Simulation summary

CaNiN (space group P4/mmm) / MACE-MPA-0 (machine-learned potential) / cell volume per atom: 15 A^3/atom [observed: CaNiN (P42/mmc): volume = 14.98 Å³/atom (diffraction)]
Hg2Zn4SeTe5 (space group P3m1) / r²SCAN / cell volume per atom: 30 A^3/atom
Ag3ZrF7 (space group R3m) / r²SCAN / cell volume per atom: 14 A^3/atom
NbSn4S8Se2 (space group P3m1) / rev-vdW-DF2 / cell volume per atom: 23 A^3/atom
CuAl4Sb4Te (space group Cm) / PET-OMAD-S (machine-learned potential) / cell volume per atom: 28 A^3/atom
CuCrTe2 (space group Cm) / MACE-MPA-0 (machine-learned potential) (remark: not the ground state) / cell volume per atom: 24 A^3/atom
MnAl (space group P4/mmm), -1.5% uniaxial strain parallel to [001] / GGA-PBEsol / cell volume per atom: 13 A^3/atom
Zn4SiGe3O12 (space group Cm), +3% biaxial strain in the (010) plane / r²SCAN / cell volume per atom: 14 A^3/atom
Rb2Sc2As2S (space group I4/mmm) / r²SCAN / cell volume per atom: 29 A^3/atom
Co2InGe (space group Fm-3m) / r²SCAN / cell volume per atom: 14 A^3/atom
Pt10CdIn (space group Cmmm), +0.8% biaxial strain in the (001) plane / r²SCAN / cell volume per atom: 16 A^3/atom
TiV3In2Si2 (space group P3m1) / r2SCAN+D3(BJ) / cell volume per atom: 17 A^3/atom
Mg2Hg3Zn2Te7 (space group R3m) / r²SCAN / cell volume per atom: 33 A^3/atom
AsS (space group C2/c) / MACE-MPA-0+D3(BJ) (machine-learned potential) / cell volume per atom: 25 A^3/atom [observed: volume = 25.07 Å³/atom (diffraction)]
Fe7Co (space group Pmmm) / EAM (force field) / cell volume per atom: 12 A^3/atom
SrNiCoSn2 (space group P4/nmm), -1% isotropic strain within the (001) plane / CHGNet 0.3.0 (machine-learned potential) / cell volume per atom: 21 A^3/atom
alpha-quartz SiO2 (space group P3221) / BKS (force field) / cell volume per atom: 13 A^3/atom [observed: volume = 12.58 Å³/atom (diffraction)]
Ti3SbO2 (space group P-3m1), at a pressure of 3 GPa / LDA+U / cell volume per atom: 12 A^3/atom
Fe5PtPdNi (space group Imma) / EAM (force field) / cell volume per atom: 12 A^3/atom
ZrNb2WC4 (space group C2/m) / r²SCAN / cell volume per atom: 11 A^3/atom
IrGe4 (space group P3121), -1.5% isotropic strain within the (0001) plane / HSE / cell volume per atom: 17 A^3/atom
TaMn4PtC2 (space group Immm) / MACE-MPA-0 (machine-learned potential) / cell volume per atom: 11 A^3/atom
Cs2CuSbCl6 (space group Fm-3m) / GAM / cell volume per atom: 30 A^3/atom
Pb3Sb2O8 (space group C2/m), -3% biaxial strain in the (001) plane / r2SCAN+rVV10 / cell volume per atom: 16 A^3/atom
SrAg2SnS4 (space group I222), -0.8% uniaxial strain parallel to [010] / PET-OMAD-S+D3(BJ) (machine-learned potential) / cell volume per atom: 22 A^3/atom
Ca2Pt2Al (space group Immm), +1.5% uniaxial strain parallel to [001] / GGA-PBEsol / cell volume per atom: 21 A^3/atom
cubic perovskite AgTaO3 / SCAN+rVV10 / cell volume per atom: 12 A^3/atom [observed: AgTaO3 (R3c): volume = 12.10 Å³/atom (diffraction)]
Pt4Cu3AgPb8 (space group P-3m1) / r²SCAN / cell volume per atom: 22 A^3/atom
Mn2CuPb (space group F-43m) / PET-OMat-S (machine-learned potential) / cell volume per atom: 16 A^3/atom
Ba2SnO2S2 (space group P21/m) / SevenNet-0 (machine-learned potential) / cell volume per atom: 24 A^3/atom
Sr4Pd2Au (space group R3m), R3m-ordered, unlike-pair fraction 50% / PET-OMat-S (machine-learned potential) / cell volume per atom: 31 A^3/atom
Sr2Ca2Sb2Te (space group I4/mmm) / HSE / cell volume per atom: 39 A^3/atom